{"compound": "hexagonal intermetallic KCo₂In₉", "space_group": "No. 191", "method": "DFT (PBE)", "unit cell dimension a [angstrom]": 8.871, "c lattice constant [angstrom]": 4.290, "expt.": "a = 8.791, c = 4.236 Å (293 K, diffraction)"}
{"compound": "monoclinic Mg₄SeTe₃", "space_group": "No. 8", "system": "neutral missing selenium atom (v_Se), cell size N_atoms = 32", "method": "DFT (PBE)", "remark": "doubtful", "calculated largest eigenvalue gap in the neighborhood of the Fermi level [eV]": 1.357}
{"compound": "4H-cadmium iodide", "space_group": "No. 186", "system": "sheet, 2L", "method": "PBEsol+D3(BJ)", "calculated E_gap [eV]": 2.3, "expt.": "bulk CdI2 (P63mc): band gap 3.47 eV (an indirect gap, at an unstated temperature, from the absorption edge)"}
{"compound": "Hg3SSeTe", "space_group": "P3m1", "system": "(11-20) surface, 8.9 Å film", "method": "HSE06 hybrid DFT", "calculated lowest direct bandgap [eV]": 1.341}
{"compound": "TiMoSi4", "space_group": "F222", "method": "DFT (PBE)", "volume per atom [Å^3/atom]": 14}
{"compound": "fluorite-type PtSn2", "space_group": "Fm-3m", "system": "(111) surface, 11.3 Å film", "method": "DFT (PBEsol)", "mean density of states in a window of roughly ±0.2 eV centred on EF [states/eV per atom]": 0.420}
{"compound": "rhombohedral C₂CdO₆Zn", "space_group": "No. 148", "method": "PBE+D3(BJ)", "remark": "doubtful: it includes the strain energy of another functional's geometry", "mixing enthalpy with respect to R-3c CdCO₃ and R-3c ZnCO₃ [meV atom⁻¹]": -0.259}
{"compound": "tetragonal intermetallic TiAg(110)", "space_group": "No. 129", "system": "4.0-Å-thick slab", "method": "WC", "mean density of states in a window of roughly ±0.2 eV centred on EF [states/eV per atom]": 1.212}
{"compound": "SbAs7", "space_group": "Pm", "method": "PBE+D3(BJ)", "unit cell dimension a [angstrom]": 6.666, "b-axis length [angstrom]": 3.859, "c lattice constant [angstrom]": 7.201}
{"compound": "trigonal magnesium zinc oxide (MgZn₃O₄)", "space_group": "No. 156", "system": "(11-20) surface, 6.5-Å-thick slab", "method": "PBE+D3(BJ)", "remark": "doubtful: it includes the strain energy of another functional's geometry", "surface energy per unit area [J/m²]": 1.5}
{"compound": "TiGeO4", "space_group": "Cmmm", "method": "r2SCAN meta-GGA", "unit cell dimension a [angstrom]": 6.384, "b-axis length [angstrom]": 6.420, "c lattice constant [angstrom]": 2.894, "volumetric mass density [g/cm3]": 5.166, "mean nearest-neighbour (NN) spacing [angstrom]": 1.906, "average distance from Ge to its 6 nearest neighbors [angstrom]": 1.900}
{"compound": "monoclinic zirconium tantalum nitride (ZrTaN₂)", "space_group": "No. 12", "method": "PET-MAD-S 1.6 (machine-learned potential)", "volume per atom [Å^3/atom]": 11}
{"compound": "4H-SnS2", "space_group": "P63mc", "method": "DFT-LDA", "calculated largest eigenvalue gap in the neighborhood of the Fermi level [eV]": 0.875, "calculated E_gap (HOMO-LUMO) [eV]": 0.875, "expt.": "band gap 2.22 eV (4-layer polytype, optical absorption)"}
{"compound": "orthorhombic Sb2Se3", "space_group": "Pnma", "method": "optB88-vdW", "electron effective mass [mₑ]": 0.34, "expt.": "electron mass 2.2 m_e"}
{"compound": "Al2AsSb", "space_group": "Cm", "method": "MACE-MPA-0+D3(BJ) (machine-learned potential)", "volume per atom [Å^3/atom]": 25}
{"compound": "tetragonal BaMoO₈PbW", "space_group": "No. 82", "method": "r2SCAN meta-GGA", "volumetric mass density [g/cm3]": 6.545, "mean nearest-neighbour (NN) spacing [angstrom]": 1.935, "unit cell dimension a [angstrom]": 5.559, "c lattice constant [angstrom]": 12.35, "average distance from Pb to its 8 nearest neighbors [angstrom]": 2.669, "average distance from Ba to its 8 nearest neighbors [angstrom]": 2.724}